Simulation summary

crystal, space group, case, method, remark, E_f [eV/atom], expt.
Bi2Sb4Se3Te6, C2/m, "sheet, 1 layer", PET-OMat-S+D3(BJ) (machine-learned potential), -, -0.16, -
Mg3NP, Pnma, -, PET-OMAD-S (machine-learned potential), -, -0.80, -
Nb-W-Co compound Nb2WCo9, R3m, -, PBEsol, -, -0.20, -
HfTiO4, I41md, -, PBE, doubtful: it includes the strain energy of another functional's geometry, -3.29, "HfTiO4 (orthorhombic alpha-PbO2 type, disordered, Pbcn): formation enthalpy -2034 kJ/mol (powder, 298 K, oxide-melt solution calorimetry with tabulated oxide enthalpies)"
AgHgAsS3, Cc, -, r2SCAN, -, -0.20, -
cesium bismuth rhenium oxide (CsBiRe2O8), P-3m1, -, PBEsol, -, -1.48, -
PtSSe, P21/m, -, PBE+rVV10L, doubtful: it includes the strain energy of another functional's geometry, -0.38, -
In3GaTeSe3, P3m1, -, PBE+D3(BJ), -, -0.42, -
AlIn5Ga2N6As2, Imm2, -, PBEsol, -, -0.10, -
sodium beryllium oxide (Na2Be2O3), P21/c, -, r2SCAN, -, -2.32, -
Hf2Ti2N4Br3Cl, Pm, -, optB88-vdW, -, -1.92, -
iron boride (FeB4), Pnnm, -, SCAN, doubtful: it includes the strain energy of another functional's geometry, -0.10, -
AlIn2Ga9N12, Cm, -, PBE+D3, doubtful: it includes the strain energy of another functional's geometry, -0.50, -
Li-Pd-Pt-Cd compound Li2Pd3Pt9Cd2, Fmm2, -, PET-OMat-S (machine-learned potential), -, -0.28, -
tetragonal SrZrO3, I4/mcm, -, SevenNet-0 (machine-learned potential), -, -3.26, SrZrO3 (Pnma): formation enthalpy -1778.2 kJ/mol (298 K)
Si8GeC5Sn2, Cm, -, PBE, -, 0.43, -
Hf4TiN5, R-3m, -, PET-OMat-S (machine-learned potential), -, -1.79, -
cesium mercury sulfide (Cs2HgS2), Pbam, -, PBE, doubtful: it includes the strain energy of another functional's geometry, -0.86, -
Ta-Mo-Co compound TaMoCo2, Pmmm, -, PBEsol, -, -0.06, -
PbSi3C2Ge2, Cmm2, -, SCAN, doubtful: it includes the strain energy of another functional's geometry, 0.46, -
scandium aluminum gallium oxide (Sc2AlGaO6), R3, -, MACE-MPA-0 (machine-learned potential), -, -3.07, -
In-Al compound InAl3, Pmmm, -, PET-OMat-S (machine-learned potential), doubtful: it relaxed to a cell whose proportions differ from the given one's by over 8%, 0.12, -
Al5GaTe3Se3, -, sheet, LDA, doubtful: it includes the strain energy of another functional's geometry, -0.44, -
In2AlP2As, P3m1, -, PET-OMAD-S (machine-learned potential), -, -0.28, -
Sn2GeSe6, R-3, "sheet, layer number N = 1", PBE+D3(BJ), -, -0.20, -
Hg4TeSO8, P2, -, MACE-MPA-0+D3(BJ) (machine-learned potential), -, -0.92, -
lutetium silicide (LuSi2), P6/mmm, -, PET-OMat-S (machine-learned potential), -, -0.43, -
GeSnO4, Cmmm, -, LDA, doubtful: it includes the strain energy of another functional's geometry, -2.03, -
Ni-Cu compound Ni2Cu5, C2/m, -, PBE, doubtful: it includes the strain energy of another functional's geometry, 0.04, -
indium gallium antimonide (InGa4Sb5), R3m, -, PBE, -, -0.14, -
nickel palladium antimonide (Ni2PdSb4), C2/m, -, PBE, doubtful: it includes the strain energy of another functional's geometry, -0.08, -
Mg2CdZnS2O2, Pm, -, BLYP, doubtful: it includes the strain energy of another functional's geometry, -1.55, -